Simulation summary

| compound | symmetry | system | functional | calculated bandgap energy [eV] | expt. |
|---|---|---|---|---|---|
| Ge3Si7 | R3m | +1.5% biaxial strain in the (0001) plane, other dimensions held | HSE06 | 1.03 | Si0.7Ge0.3 (alloy, amorphous): optical gap 1.55 eV (film, hydrogenated (a-Si1-xGex:H), glow discharge) |
| kesterite Cu2ZnGeS4 | I-4 | - | HSE06 | 2.00 | band gap 2.25 eV (single crystal, spectroscopic ellipsometry at room temperature) |